{"compound": "orthorhombic CoNi₂Si₆", "space_group": "#71", "system": "ε_[100] = +3%, uniaxial", "method": "GFN1-xTB (tight binding)", "energy relative to the unstrained cell [meV/atom]": 3.008, "uniaxial stress, positive in tension [GPa]": 2.311}
{"compound": "6H-SiC", "space_group": "P63mc", "experiment": "volume = 10.36 Å³/atom (6-layer polytype, diffraction)", "method": "r²SCAN", "volume [Å³/atom]": 10.4}
{"compound": "trigonal Sn₃SSe₂", "space_group": "#164", "system": "at 1.5 GPa", "method": "MACE-MPA-0 (machine-learned potential)", "volume [Å³/atom]": 26.1}
{"compound": "orthorhombic Ge₂N₂O", "space_group": "#36", "system": "(001)-plane biaxial strain: +1.6%", "experiment": "Ge2N2O (Cmc21): a = 9.312, b = 5.755, c = 5.105 Å (time-of-flight neutron diffraction, on the paper's own axes)", "method": "GGA-PBEsol", "lattice constant a [Å]": 9.489, "lattice constant b [Å]": 5.876, "lattice constant c [Å]": 5.107, "density [g/cm³]": 4.415, "longest distance from Ge to its first shell of neighbours [Å]": 1.844, "strain normal to the (001) plane [%]": -0.385}
{"compound": "hexagonal vanadium nitride", "space_group": "#194", "system": "-3% biaxial strain in (0001), no Poisson relaxation", "method": "GGA-PBEsol", "lowest optical phonon at the zone centre (negative if imaginary) [cm⁻¹]": 320.5}
{"compound": "orthorhombic In₂Al₃P₂As₃", "space_group": "#44", "method": "revTPSS", "hole mass (harmonic mean over directions) [m_e]": 0.221}
{"compound": "WReO₆", "system": "nanosheet, biaxial strain ε∥ = +1.2%", "method": "GGA-PBE", "energy relative to the unstrained cell [meV/atom]": 5.144, "mean in-plane stress, positive in tension [N/m]": 3.769}
{"compound": "rhombohedral ordered Hf₀.₅Zr₀.₅C", "space_group": "#166", "system": "(0001)-plane biaxial strain: +3%", "method": "PET-MAD-S 1.6 (machine-learned potential)", "energy relative to the unstrained cell [meV/atom]": 32.07, "mean in-plane stress, positive in tension [GPa]": 13.03}
{"compound": "AgGaS2", "space_group": "R3m", "experiment": "AgGaS2 (I-42d): volume = 21.15 Å³/atom (diffraction)", "method": "GGA-PBEsol", "volume [Å³/atom]": 18.6}
{"compound": "monoclinic WMo₂VTe₈", "space_group": "#6", "system": "(001)-plane biaxial strain: +0.5%", "method": "GGA-PBE", "density of states within about 0.4 eV of the Fermi level [states/eV per atom]": 0.362}
{"compound": "calcite lutetium borate", "system": "+2% biaxial strain in (0001), no Poisson relaxation", "method": "PBE+D3(BJ)", "calculated band gap [eV]": 5.03}
{"compound": "Al2SeS", "space_group": "P-6m2", "system": "-0.75% biaxial strain in the (0001) plane", "method": "GW (G0W0@PBE)", "calculated smallest direct gap [eV]": 3.274}
{"compound": "monteponite (cadmium oxide)", "experiment": "bulk modulus = 140 GPa", "method": "GGA-PBEsol", "bulk modulus [GPa]": 148}
{"compound": "wurtzite boron nitride", "system": "ε_[112̄0] = -1%, uniaxial", "experiment": "unstrained BN (hexagonal, P63/mmc): band gap = 5.8 eV (298 K)", "method": "GGA-PBEsol", "calculated band gap [eV]": 4.86}
{"compound": "tetragonal Ba₂ZrTiO₆", "space_group": "#123", "method": "GGA-PBE", "remark": "doubtful", "electron effective mass [m_e]": 0.71}
{"compound": "Al2S2Se", "space_group": "P-3m1", "method": "r2SCAN+rVV10", "remark": "doubtful: it includes the strain energy of another functional's geometry", "formation energy [eV/atom]": -1.00}
{"compound": "monoclinic Hg₄Zn₄S₅Se₃", "space_group": "#8", "system": "ε_[100] = +3%, uniaxial", "method": "r²SCAN", "volume [Å³/atom]": 24.1}
{"compound": "trigonal MgGeZnO₃", "space_group": "#156", "method": "MACE-MPA-0 (machine-learned potential)", "volume [Å³/atom]": 13.8}
{"compound": "MgCu3S4", "space_group": "P4mm", "system": "at 8 GPa", "method": "PBE+D3(BJ)", "density of states within about 0.2 eV of the Fermi level [states/eV per atom]": 0.330}
{"compound": "trigonal ordered InP₀.₅As₀.₅", "space_group": "#156", "method": "GFN1-xTB (tight binding)", "volume [Å³/atom]": 27.3}
{"compound": "tetragonal Nb₃P", "space_group": "#121", "system": "at 10 GPa", "method": "GGA-PBEsol", "change in volume [%]": -4.330}
{"compound": "rhombohedral Ti₂Ni₂InP", "space_group": "#160", "system": "in the Ti₂Ni₂AlP lattice", "method": "GGA-PBE", "elastic constant C33 [GPa]": 293.9, "elastic constant C44 [GPa]": 78.60}
{"compound": "HfTi2N3", "space_group": "I4/mmm", "method": "r²SCAN", "remark": "doubtful: it includes the strain energy of another functional's geometry", "formation energy [eV/atom]": -1.98}
{"compound": "rhombohedral GeSi₆", "space_group": "#160", "system": "sheared by +3% between the [112̄0] and [11̄00] axes", "method": "GGA-PBE", "energy relative to the unstrained cell [meV/atom]": 3.769, "shear stress [GPa]": 1.930}